{"formula": "orthorhombic Cs2CrO4", "sg": "Pnma", "xc": "revPBE", "unit-cell parameter a [angstrom]": 8.824, "cell length b [angstrom]": 6.583, "lattice parameter c [angstrom]": 11.874, "measured": "a = 8.363, b = 6.226, c = 11.135 Å (diffraction, on the paper's own axes)"}